DFT results

formula & symmetry & case & functional & remark & result & expt. \\
\hline
cubic AlF$_3$ & - & substitutional germanium impurity at the aluminum site (Ge$_{Al}$), 1 in every 16 substituted & vdW-DF-cx & - & net spin moment of the cell 1 μB; largest spin moment on one atom 0.459 μB & - \\
(100) perovskite GdNiO$_3$ surface & Pnma, #62 & d$_{slab}$ = 10.9 Å & GGA-PBEsol & - & surface energy 1.26 J/m2 & - \\
(110) monoclinic K$_2$SnBr$_4$ surface & C2/m, #12 & d$_{slab}$ = 8.1 Å & HSE06 hybrid DFT & - & surface energy 0.07 J/m2 & - \\
tetragonal Ni$_5$Cu$_4$ & I4/mmm, #139 & neutral copper vacancy (V$_{Cu}$), 27-atom cell, Ni-rich growth conditions & r2SCAN meta-GGA & - & formation energy 1.57 eV & - \\
monoclinic La$_4$SbTe$_3$ & C2/m, #12 & - & GGA-PBEsol & - & lattice constant a 7.869 Å; lattice constant b 4.527 Å; lattice constant c 15.01 Å; density 6.690 g/cm³; mean distance to the nearest neighbour 3.192 Å; mean distance from Sb to its 6 nearest neighbours 3.182 Å & - \\
monoclinic Cd$_5$B$_3$O$_9$F & Cm, #8 & neutral cadmium vacancy (V$_{Cd}$) (next to 2 F and 4 O), relative to the pure elements, supercell of 36 atoms & HSE06 hybrid DFT & doubtful: it includes the strain energy of another functional's geometry & formation energy 6.13 eV & - \\
trigonal Ga$_5$Al$_3$N$_7$P & P3m1, #156 & - & SevenNet-0 (machine-learned potential) & - & bulk modulus 156 GPa & - \\
(100) tetragonal Cd$_2$ZnSeTe$_2$ surface & I-4m2, #119 & d$_{slab}$ = 6.6 Å & HSE06 hybrid DFT & - & electron affinity 3.55 eV & - \\
Ti5AlSb2 & I4/mcm & - & GGA-PBEsol & - & volume 17.4 Å³/atom & - \\
tetragonal Fe$_4$Ni$_3$Pt$_3$Cu$_2$ & I4/mmm, #139 & - & GAM & - & net magnetic moment 1.21 μB/atom & - \\
(100) tetragonal Cu$_2$InAlSe$_4$ surface & I-42m, #121 & d$_{slab}$ = 14.2 Å & HSE12 & - & electron affinity 3.88 eV & - \\
orthorhombic Y$_6$PdNi & Pmc2$_1$, #26 & - & r2SCAN meta-GGA & - & lattice constant a 9.765 Å; lattice constant b 6.466 Å; lattice constant c 6.925 Å & - \\
orthorhombic SrPtSn$_3$ & Fmm2, #42 & - & SevenNet-0 (machine-learned potential) & - & volume 26.9 Å³/atom & - \\
tetragonal Sc$_3$Ir$_2$Ni & P4/mmm, #123 & - & vdW-DF-cx & - & density of states within about 0.2 eV of the Fermi level 0.434 states/eV per atom & - \\
Hf5ZrN4O6 & Cm & neutral Hf vacancy (site 4 of 5), 32-atom cell & GGA-PBEsol & - & calculated widest gap near the Fermi level 2.507 eV; calculated gap between filled and empty levels 0.000 eV & - \\
Ta3NbRh12 & Im-3m & - & MS1 & - & density of states within about 0.4 eV of the Fermi level 0.470 states/eV per atom; energy of mixing from TaRh3 and NbRh3 in the Pm-3m structure 0.224 meV/atom & - \\
TiCo2Al & P4/mmm & - & GGA-PBEsol & - & density of states within about 0.4 eV of the Fermi level 0.704 states/eV per atom; spin polarisation near the Fermi level 14.86 %; largest spin moment on one atom 0.373 μB & TiCo2Al (Fm-3m): ordered moment 0.35 μB (for Co) \\
(10-10) hexagonal NiCu surface & P6$_3$/mmc, #194 & d$_{slab}$ = 8.6 Å & GGA-PBEsol & - & surface energy 2.09 J/m2 & - \\
tetragonal Mn$_2$FeCoN$_4$ & I-4, #82 & substitutional cadmium impurity at the cobalt site (Cd$_{Co}$), 1 in every 4 substituted & PET-OMat-S (machine-learned potential) & - & substitution energy 2.30 eV & - \\
HfNAt & - & substitutional phosphorus impurity at the nitrogen site (P$_{N}$) in a sheet, 1 in every 8 substituted & DFT-LDA & doubtful & electron affinity 4.39 eV & - \\
(110) tetragonal Fe$_5$Ir$_4$ surface & I4/mmm, #139 & d$_{slab}$ = 11.0 Å & GGA-PBEsol & - & surface energy 3.05 J/m2 & - \\
black orthorhombic CsPbI$_3$ & - & - & r2SCAN meta-GGA & - & hole mass (harmonic mean over directions) 0.997 m_e & - \\
cubic SrReF$_6$ & Fm-3m, #225 & - & GGA-PBEsol & doubtful & hole mass (harmonic mean over directions) 7.646 m_e & - \\
HoAu2In & Fm-3m & (110) surface, 4.9 Å film & r2SCAN meta-GGA & doubtful: the cells may be in different spin or electronic states, so their differences needn't come from the stated change & density of states within about 0.2 eV of the Fermi level 0.982 states/eV per atom; spin polarisation near the Fermi level -59.20 %; largest spin moment on one atom 3.497 μB & - \\
hexagonal Y$_5$Ge$_3$ & P6$_3$/mcm, #193 & substitutional arsenic impurity at the germanium site (As$_{Ge}$), 1 in every 12 substituted & MS-PBEl & - & density of states within about 0.4 eV of the Fermi level 0.575 states/eV per atom & - \\
Nb$_2$WMo & - & (110)-cut slab, ~9 Å thick, outermost Mo replaced by Cr & GGA-PBEsol & - & net magnetic moment 0.08 μB/atom & - \\
trigonal CaY$_3$Pt$_8$ & P3m1, #156 & substitutional iridium impurity at the platinum site (Ir$_{Pt}$) (site 2 of 4), 1 in every 24 substituted & SevenNet-0 (machine-learned potential) & - & substitution energy 0.61 eV & - \\
LiZnPO4 & I-4 & - & GGA-PBEsol & - & elastic constant C13 59.54 GPa; elastic constant C33 93.70 GPa; elastic constant C44 40.61 GPa; Poisson's ratio (Hill average) 0.314; longitudinal speed of sound in a polycrystal 5.591 km/s; transverse speed of sound in a polycrystal 2.912 km/s & - \\
RbTlAu2I4 & I222 & (010) surface, 4.3 Å film & PET-MAD-S 1.6 (machine-learned potential) & - & surface energy 0.14 J/m2 & - \\
tetragonal V$_4$CrMn & P4/mmm, #123 & neutral vanadium vacancy (Vac$_{V}$) (next to 1 Cr, 4 Mn and 9 V), relative to the pure elements, supercell of 24 atoms & mBEEF & doubtful: it includes the strain energy of another functional's geometry & formation energy 3.97 eV & - \\
(110) cubic ScTiIrNi surface & F-43m, #216 & d$_{slab}$ = 6.6 Å & rMS-RPBEl & doubtful: it includes the strain energy of another functional's geometry & surface energy 1.56 J/m2 & - \\
Ti3CuAg2S8 & R-3m & - & PBEsol+DMFT & - & largest lasting moment of a d shell in the paramagnet 0.047 μB; largest instantaneous moment of a d shell 1.450 μB; mass enhancement of the quasiparticles 1.037 & - \\